Calculated properties

According to PBE0@PBE, the (100) facet of zhangpeishanite (BaFCl) (10.9 Å film) has a calculated band gap E_g of 6.78 eV.
According to r²SCAN, In3GaP4(010) (Cm, No. 8) (6.1 Å film) has a calculated band gap E_g of 1.48 eV. Experimentally, In0.75Ga0.25P (P63mc) has a band gap of 1.6 eV (nanostructure, 10 K, photoluminescence assigned to band-to-band emission).
According to optB88-vdW, a Rb dopant on a K site in perovskite potassium magnesium hydride (1 in 8) (remark: doubtful: it includes the strain energy of another functional's geometry) has a substitution energy of 0.11 eV.
At the HSE06@PBE level, Mg3H2Cl4(100) (I4/mmm, No. 139) (10.9 Å film) shows an E_vac − E_CBM of 2.92 eV.
At the GGA-PBEsol level, a free-standing 2D crystal of Janus SnSSe (4 layers) shows a calculated band gap E_g of 0.44 eV. In the lab, SnSSe (alloy, P-3m1) shows a band gap of 1.59 eV (nanostructure, diffuse reflectance).
At the GGA-PBEsol level, bcc elemental silver shows a calculated band gap E_g of 0.00 eV. When Ag (Fm-3m) is measured, the band gap is 0 eV (a metal, no gap).
At the PET-MAD-S 1.6 (machine-learned potential) level, the (010) surface of Ta2O5 (Cmmm) (13.1 Å film) shows a surface energy γ of 0.77 J m-2.
According to GGA-PBE, ScNi2Si2(100) (I4/mmm, No. 139) (5.7 Å film) has a workfunction of 4.40 eV.
At the SevenNet-0 (machine-learned potential) level, In2Al3GaN6 (P1, No. 1) shows a formation energy per atom of -0.78 eV atom⁻¹.
At the GGA-PBE level, CaF2-type cobalt disilicide(111) (12.3 Å film) shows a mean density of states in a window of roughly ±0.2 eV centred on E_F of 0.517 states/eV per atom.
At the LDA+SOC level, Ga2TeS (R3m) shows a calculated band gap E_g of 0.40 eV.
According to DFT-LDA, the (10-10) surface of PbS (P63mc) (7.1 Å film) has an ionisation energy of 5.25 eV. In the lab, PbS (Fm-3m) shows an ionisation energy of 5 eV (photoemission threshold).
According to r²SCAN, a neutral Sr vacancy (9-fold site) in SrTiO3 (P63/mmc) (30-atom cell) has a maximum atom-resolved spin moment of 0.303 Bohr magnetons.
At the PBE+D3(BJ) level, a sheet of AuBr (P42/ncm) (2 layers) shows a cleavage energy E_cl of 0.31 J m-2.
At the r2SCAN+rVV10 level, the (100) surface of WMo3N2 (Imm2) (8.4 Å film) (remark: doubtful: it includes the strain energy of another functional's geometry) shows a surface energy γ of 2.53 J m-2.
According to DFT-LDA, tetrapalladium sulfide(100) (P-421c, No. 114) (7.6 Å film) has a surface energy γ of 1.76 J m-2.
At the GGA-PBEsol level, the (001) surface of InTaS2Se2 (P21/c) (9.5 Å film) (remark: doubtful: the gap is so narrow that the bands may be crossed or inverted) shows a calculated minimum direct band gap of 0.416 eV.
According to GGA-PBEsol, InAl2AsBi2(010) (Cm, No. 8) (8.9 Å film) (remark: doubtful: it includes the strain energy of another functional's geometry) has a surface energy γ of 0.47 J m-2.
At the r²SCAN level, Ba substituting for Th in ThRu2 (I41/amd) (under +1% of biaxial strain in the (001) plane, 25% Ba) (remark: doubtful: the average over energy may be far from the value at the Fermi level itself, and can even change the other way) shows a mean density of states in a window of roughly ±0.4 eV centred on E_F of 1.133 states/eV per atom.
At the PW91 level, Ti2ZnSn (Pmmm, No. 47) shows a mean density of states in a window of roughly ±0.4 eV centred on E_F of 0.769 states/eV per atom.
According to GLLB-SC, zinc diphosphide (I4122, No. 98) has a calculated band gap E_g of 1.45 eV. As measured, ZnP2 (P43212) has a band gap of 2.22 eV (roughly, an indirect gap, at 4.2 K, by optical absorption, on a single crystal).
According to LAK, a neutral interstitial F atom (F_{i}) in B1 lead(II) selenide (32-atom cell, Pb-rich) (remark: doubtful: it includes the strain energy of another functional's geometry) has a defect formation energy of -2.15 eV.
At the GGA-PBE level, the (10-10) surface of Al5GaAs6 (P31m) (12.1 Å film) shows a surface energy γ of 0.64 J m-2.
According to optB88-vdW, a neutral Te vacancy (V_{Te}) (site 4 of 4) in WMo3Te8 (Imm2, No. 44) (24-atom cell, from the pure elements) (remark: doubtful: it includes the strain energy of another functional's geometry) has a defect formation energy of 2.82 eV.